Calculated properties

Compound & Symmetry & Case & experiment & Method & Remark & Result \\
\hline
W2MoN3 & P-6m2 & - & - & PBEsol & - & lattice constant a 2.848 Å; lattice constant c 8.595 Å; density 13.91 g/cm³; mean distance to the nearest neighbour 2.161 Å; shortest distance from Mo to its first shell of neighbours 2.218 Å; longest distance from Mo to its first shell of neighbours 2.218 Å \\
cubic perovskite potassium niobium oxide & - & - & - & PBE & - & theoretical smallest direct gap 2.216 eV \\
TiRu3O8 & C2/m & ε_[001] = -1%, uniaxial & - & GFN1-xTB (tight binding) & - & volume 10.1 Å³ per atom \\
ScInO3 & R32 & - & - & SevenNet-0 (machine-learned potential) & - & elastic constant C44 61.27 GPa; Poisson's ratio (Hill average) 0.333; longitudinal speed of sound in a polycrystal 6.621 km/s; transverse speed of sound in a polycrystal 3.310 km/s; elastic Debye temperature 474.3 K \\
B2 VRu & Pm-3m & -1% biaxial strain in the (001) plane & - & WC & - & density of states within about 0.2 eV of the Fermi level 1.486 states/eV per atom; mean Fermi velocity 3.223 10⁵ m/s \\
24R-SiC & R3m & +1.5% uniaxial strain along [11-20] & - & PET-OMat-S (machine-learned potential) & - & energy relative to the unstrained cell 3.268 meV/atom; uniaxial stress, positive in tension 6.521 GPa \\
pyrite-type palladium disulfide & Pa-3 & - & PdS2 (Pbca): formation enthalpy -78 kJ/mol, or -0.27 eV per atom (give or take 0.044, at 298 K) & optB86b-vdW & doubtful: it includes the strain energy of another functional's geometry & energy of formation -0.37 eV per atom \\
HfSTe & F-43m & - & - & MACE-MPA-0 (machine-learned potential) & - & volume 28.5 Å³ per atom \\
ScYAl2O6 & I-42m & - & - & MACE-MPA-0 (machine-learned potential) & - & energy of formation -3.32 eV per atom \\
ScCu2InO4 & P-3m1 & -3% biaxial strain in the (0001) plane & - & PET-OMAD-S+D3(BJ) (machine-learned potential) & - & energy relative to the unstrained cell 15.96 meV/atom; mean in-plane stress, positive in tension -6.908 GPa \\
InNbO2Te2 & P21 & ε_[001] = +2%, uniaxial & - & GLLB-SC & - & theoretical band gap 0.88 eV \\
PdTaNbTe6 & - & isolated sheet & - & PBEsol & - & work function 4.64 eV \\